First-principles data

## Ta3N5 (Cmcm), +3% uniaxial strain along [001]
PET-OMat-S (machine-learned potential) results
volume per atom: 13.2 Å^3/atom
measured: unstrained Ta3N5 (Cmcm): volume 12.73 Å³/atom (diffraction)

## Al₂NiS₄ (C2/m, no. 12)
DFT (PBEsol) results
remark: not the ground state; doubtful
volume per atom: 15.8 Å^3/atom

## V4CuNi3 (Fmm2), -1.5% biaxial strain in the (001) plane
r2SCAN meta-GGA results
volume per atom: 11.6 Å^3/atom

## Cd₃Al₃Rh₄Ir₂ (Pmmm, no. 47)
r2SCAN meta-GGA results
volume per atom: 14.8 Å^3/atom

## MoTiN₂ (P4/mmm, no. 123)
optB88-vdW results
volume per atom: 10.0 Å^3/atom

## Ti8Fe6CoIr (I4/mmm)
r²SCAN+rVV10 results
remark: doubtful
volume per atom: 13.2 Å^3/atom

## Ta6Zr6PdPt3 (R3)
MACE-MPA-0 (machine-learned potential) results
volume per atom: 18.6 Å^3/atom

## C5H8F4N2O (C2/c), at 1 GPa
r²SCAN+D3(BJ) results
volume per atom: 8.2 Å^3/atom
measured: C5H8F4N2O (C2/c) at ambient pressure: volume 9.04 Å³/atom (93 K, diffraction)